Computed values

Formula  Symmetry  Functional  Volume [Å³/atom]  measured
tetragonal Ba2Cu3O4Cl2  I4/mmm  rVV10  19.6  volume 19.10 Å³/atom (diffraction)